Computed values

* BiKO2 (No. 166): DFT (LDA) calculated lowest direct bandgap 1.668 eV
* Al2PSb (No. 160), [0001] axis strained uniaxially by -3%: GW (G₀W₀@PBE) calculated lowest direct bandgap 1.141 eV
* AlGaIn2P4 (No. 8), biaxial ε∥ = -3%, (001) plane: DFT-PBEsol calculated lowest direct bandgap 1.111 eV
* ZrSSe, sheet, +0.5% biaxial strain in its plane: DFT-HSE06 calculated lowest direct bandgap 2.063 eV
* MoSe2, sheet: MS2 calculated lowest direct bandgap 1.526 eV
* trigonal Bi2Mg3: mBJ calculated lowest direct bandgap 0.415 eV
* Na2ClF (No. 123): DFT (LDA) calculated lowest direct bandgap 4.982 eV
* Al2GaAs3 (No. 156), in the GaAl2P3 lattice: GW (G₀W₀@PBE) calculated lowest direct bandgap 2.716 eV
* MgAgAs-type NiLuSb: DFT-HSE06 calculated lowest direct bandgap 1.666 eV
* Ta2PtP3F3 (No. 8): r2SCAN+rVV10 calculated lowest direct bandgap 0.767 eV
* GeSi5N8 (No. 6), biaxial ε∥ = -0.75%, (001) plane: HSE06@PBE calculated lowest direct bandgap 5.673 eV
* BaPI (No. 9): HSE06@PBE calculated lowest direct bandgap 0.886 eV
* LiH (Fm-3m), -1% biaxial strain in the (001) plane: DFT-PBEsol calculated lowest direct bandgap 2.669 eV
* ZnTe (P63mc), started as P63mc (form 2): AM05 calculated lowest direct bandgap 1.506 eV; vs observed: ZnTe (cubic, F-43m): band gap 2.25 eV (300 K)
* SnSi3 (Pmn21), +1.8% shear strain between [010] and [100]: WC (remark: doubtful: the gap is so narrow that the bands may be crossed or inverted) calculated lowest direct bandgap 0.178 eV
* Sc3GaO6 (No. 146): DFT-HSE06 calculated lowest direct bandgap 6.275 eV
* WMoSe4 (No. 164), +2.4% [11-20] uniaxial strain, lateral dimensions fixed: DFT (LDA) calculated lowest direct bandgap 1.201 eV; vs observed: unstrained WMoSe4 (alloy, P63/mmc): smallest direct gap 1.6 eV (80 K, reflectance)
* WTe2, two-dimensional (2D) nanosheet, εyy = +1.6%, other strain components zero, y in-plane and ⊥ shortest lattice vector: HSE06@PBE calculated lowest direct bandgap 1.555 eV
* GeS (Fm-3m), on the lattice of GeSe: DFT-PBEsol (remark: doubtful: the gap is so narrow that the bands may be crossed or inverted) calculated lowest direct bandgap 0.055 eV; vs observed: unstrained GeS (Pnma): smallest direct gap 1.6 eV (single crystal, room-temperature absorption)
* Zn5CdS3Se3 (No. 8), (100)-plane biaxial strain: +3%, cell clamped out of plane: DFT (LDA) calculated lowest direct bandgap 0.949 eV
* Se (P3121), +1% biaxial strain in the (0001) plane: DFT-HSE06 calculated lowest direct bandgap 1.310 eV; vs observed: unstrained Se (P3221): smallest direct gap 1.95 eV (at an unstated temperature)
* InBr, two-dimensional (2D) nanosheet: TPSS calculated lowest direct bandgap 2.424 eV
* Li4PbSe2I2 (P4/mmm), +2.4% uniaxial strain along [100]: WC calculated lowest direct bandgap 0.689 eV
* Ga2InP3 (No. 156), biaxial ε∥ = -3.6%, (11-20) plane: GW (G₀W₀@LDA) calculated lowest direct bandgap 1.463 eV